Computed values

KLaRu₂O₆ [P4/mmm] | SevenNet-0 (machine-learned potential) | volume 12.6 Å³/atom
BaSnHf₂O₆ [Pmm2] | CHGNet 0.3.0 (machine-learned potential) | volume 14.7 Å³/atom
wurtzite Si₀.₅Ge₀.₅ [P6₃mc], (112̄0) biaxial strain, ε = -2.4% | Tersoff (force field) | volume 20.5 Å³/atom
Ge2HfSiO6 [P4/mmm] | GGA-PBE | volume 11.8 Å³/atom
ZrCo₂NiGe₄ [Pm] | GGA-PBE | volume 15.3 Å³/atom
GeSi₂O₆ [C222], at 6 gigapascals | PBE+D3(BJ) | volume 13.9 Å³/atom
PbBiFeTiO6 [Imm2], -0.5% biaxial strain in the (100) plane | MACE-MPA-0 (machine-learned potential) | volume 14.2 Å³/atom
ordered Na₀.₈Li₀.₂H [I4/mmm] | GGA-PBEsol | volume 12.8 Å³/atom
LiScAuSn [F4̄3m] | r²SCAN | volume 18.5 Å³/atom
Hf8C3N3 [C2/m], +2% biaxial strain in the (001) plane | r²SCAN | volume 14.0 Å³/atom
CdZn₂S₃ [P3m1] | r²SCAN | volume 21.4 Å³/atom
ordered Ge₀.₇₅Si₁.₂₅C [P3m1] | PET-OMat-S (machine-learned potential) | volume 14.3 Å³/atom
Ta3WO8 [Cmmm] | PET-OMAD-S (machine-learned potential) | volume 11.5 Å³/atom
Ca [Im3̄m] | GGA-PBEsol | volume 40.5 Å³/atom; vs measured: Ca (Fm-3m): volume = 43.34 Å³/atom (diffraction)
ordered LiZn₀.₂₅Cd₀.₇₅As [P4̄3m], at 6 gigapascals | WC | volume 17.8 Å³/atom
Ba₃WS₆ [Fm3̄m] | PET-MAD-S 1.6 (machine-learned potential) | volume 28.9 Å³/atom